Computed values

## Ta3VSe8 (C2/m), two-dimensional (2D) nanosheet, layer count 1
PBE+D3(BJ) results
cleaving energy: 0.55 J m⁻²

## Ti2Cu (I4/mmm)
DFT-LDA results
calculated energy band gap: 0.00 eV

## AgAl5 (C2/m), palladium-for-silver substitution (Pd_Ag), 1 out of 6
r²SCAN results
substitution energy E_sub: -1.75 eV

## AlBN2 (010) (Pmc21), 10.0-Å-thick slab
HSE results
ionization potential (IP): 5.98 eV

## NaLiTa2O6 (R3), magnesium-for-sodium substitution (Mg_Na), 1 out of 4
GGA-PBE results
remark: doubtful
substitution energy E_sub: 0.14 eV

## TiMo (Cmmm), (010) surface, 11.6 Å film
GGA-PBEsol results
surface energy per unit area: 2.41 J m⁻²

## NbVO5 (Cm)
GGA-PBEsol results
formation energy from the elements: -2.49 eV/atom

## ordered GaSe0.875S0.125 (Cm), two-dimensional (2D) nanosheet, layer count 1
PBE+D3(BJ) results
mean nearest-neighbour distance: 2.446 angstrom
thickness d from the bottommost to the topmost atom: 4.860 angstrom
lattice constant a: 7.513 angstrom

## ordered Sn0.5Si0.5O2 (Cmmm)
HSE06@PBE results
calculated energy band gap: 3.73 eV

## Mg3Zn3SSe5 (Cm), (010) surface, 6.2 Å film
HSE06@PBE results
calculated energy band gap: 3.27 eV

## Sb3AsP3I3, sheet
GGA-PBE results
remark: doubtful
conduction band minimum below the vacuum level: 4.81 eV

## Zr3CN (0001) (R-3), 15.8-Å-thick slab
PET-OMat-S (machine-learned potential) results
surface energy per unit area: 2.62 J m⁻²

## ordered Cd0.75Zn0.25S (P-43m)
GGA-PBEsol results
density: 4.731 g/cm3
mean nearest-neighbour distance: 2.408 angstrom
lattice constant a: 5.712 angstrom
mean separation ⟨d⟩ between sulfur and its 4 closest neighbors: 2.476 angstrom

## WMoN2 (P3m1), (11-20) surface, 8.7 Å film
GGA-PBEsol results
mean nearest-neighbour distance: 1.981 angstrom
film thickness measured between the outermost atomic centers: 7.590 angstrom
smallest interatomic separation: 1.926 angstrom

## ordered Ga0.5Al0.5As (100) (C2), 8.1-Å-thick slab
PBE0@PBE results
ionization potential (IP): 5.92 eV

## Ge3N4 (I-43d), neutral germanium self-interstitial (Ge_i), periodic cell with 28 atoms
DFT-LDA results
calculated E_gap (HOMO-LUMO): 0.079 eV

## Ca2AsH (P4/mmm), neutral vacancy on the hydrogen sublattice (V_H), pure-element reservoirs, 32-atom supercell
SevenNet-0 (machine-learned potential) results
formation enthalpy: 0.80 eV

## ReMo3Sb2S4 (Pm)
GGA-PBE results
formation energy from the elements: -0.46 eV/atom

## ordered Hf0.5Ti0.5O2 (001) (P2/c), 10.3-Å-thick slab
r²SCAN results
ionization potential (IP): 6.29 eV

## Li4GeS2O2 (Cmcm)
SevenNet-0+D3(BJ) (machine-learned potential) results
remark: doubtful: the cell and its end members may not have kept one structure
ΔE_mix vs. Cmcm Li4GeO4 and Cmcm Li4GeS4: 91.56 meV/atom

## ordered NiGe0.5Si0.5 (Pmn21)
GGA-PBE results
lattice constant a: 3.395 angstrom
lattice parameter b: 5.336 angstrom
unit-cell parameter c: 5.724 angstrom
density: 6.984 g/cm3
mean nearest-neighbour distance: 2.322 angstrom
smallest interatomic separation: 2.278 angstrom

## PdSbTe (P213), (001) surface, 6.6 Å film
GGA-PBE results
conduction band minimum below the vacuum level: 4.61 eV

## K2Be2AsP (P-6m2), tellurium-for-arsenic substitution (Te_As), 1 out of 4
GGA-PBEsol results
remark: doubtful: the moment doesn't fit the electron count, so bands are partly filled on this k-mesh
cell spin magnetic moment: 0.555 μB
highest spin moment of any atom: 0.032 μB

## Ga4Se3Te3 (Cm)
DFT-LDA results
remark: doubtful: it includes the strain energy of another functional's geometry
formation energy from the elements: -0.23 eV/atom

## Sn2SiGeO8 (Immm)
SCAN results
CBM effective mass: 0.25 m_0

## PbBrI (R3m), two-dimensional (2D) nanosheet, layer count 1
rev-vdW-DF2 results
calculated min. direct gap: 2.994 eV

## In6Al2P6SbAs (Cm)
DFT-LDA results
remark: doubtful: it includes the strain energy of another functional's geometry
ΔE_mix vs. Aem2 In3AlP3As and Aem2 In3AlP3Sb: 2.979 meV/atom

## HfGe2Si3N8 (Pm)
GGA-PBEsol results
average volume per atom: 12.1 Å³ per atom

## Ti3Ta3Al2C4 (P3m1), neutral C interstitial, 48-atom cell
r²SCAN results
largest displacement of a host atom: 0.172 angstrom

## ZrTa2C3 (001) (Immm), 4.8-Å-thick slab
vdW-DF-cx results
remark: doubtful: it includes the strain energy of another functional's geometry
surface energy per unit area: 4.39 J m⁻²

## YNbO4 (P21)
MACE-MPA-0 (machine-learned potential) results
average volume per atom: 12.5 Å³ per atom
experimental value: YNbO4 (C2/c): volume = 12.22 Å³/atom (diffraction)

## CaPd2As2, thin film exposing the (100) face, thickness t ≈ 9 Å (ordered-cell indices)
GGA-PBEsol results
remark: doubtful
near-Fermi-level density of states (DOS, window half-width ≈ 0.2 eV): 0.431 states/eV per atom